We ran HSE06+D3 on Ge2O3H2 (R-3) and found that its volume is 14.0 Å³ per atom.
When Ga5N2PSb2 (R3m) (at 7.5 GPa) is calculated with BEEF-vdW, the volume is 17.6 Å³ per atom.
We ran PBEsol on SrFe2Se4 (I4/m) and found that its volume is 21.2 Å³ per atom.
We ran SevenNet-0+D3(BJ) (machine-learned potential) on Ga4AlAs3Sb2 (Imm2) ((100) biaxial strain, ε = +0.75%) and found that its volume is 25.2 Å³ per atom.
We ran r2SCAN on Ti2Ge3 (C2/m) and found that its volume is 16.2 Å³ per atom.
When TaTi3Al8 (Cm) is calculated with PBEsol, the volume is 15.7 Å³ per atom.
When Ag5Cd4 (I4/mmm) is calculated with PET-OMAD-S (machine-learned potential), the volume is 18.0 Å³ per atom.
We ran PBEsol on TiCo7 (P-6m2) (remark: doubtful) and found that its volume is 10.8 Å³ per atom.
When B19 VPt (Pmma) (+3.6% strain applied along the [100] axis) is calculated with r2SCAN, the volume is 14.3 Å³ per atom. In the lab, unstrained VPt (P4/mmm) shows a volume of 14.08 Å³/atom (diffraction).
We ran MACE-MPA-0 (machine-learned potential) on CrV2Te4 (C2/m) and found that its volume is 23.9 Å³ per atom.
When PdNiGe2 (P21/m) (-1.2% uniaxial strain along [001]) is calculated with PBEsol, the volume is 14.4 Å³ per atom.
We ran PBEsol on Pb2FeTaO6 (P4/mmm) (-2.4% biaxial strain in the (110) plane) (remark: not the ground state; doubtful) and found that its volume is 12.1 Å³ per atom.
When Pd2CoSn (F-43m) is calculated with PBEsol, the volume is 14.8 Å³ per atom.
When Mn3Pt4Ni (Cmmm) (+3.6% strain applied along the [100] axis) is calculated with MACE-MPA-0 (machine-learned potential), the volume is 14.7 Å³ per atom.
We ran HSE06 on Zr4Si5Ge3 (Cm) and found that its volume is 17.1 Å³ per atom.
We ran HSE06 on corundum-type In2O3 (-1.5% strain applied along the [1-100] axis) and found that its volume is 12.7 Å³ per atom. In experiments on unstrained In2O3 (R-3c), the volume is 12.61 Å³/atom (diffraction).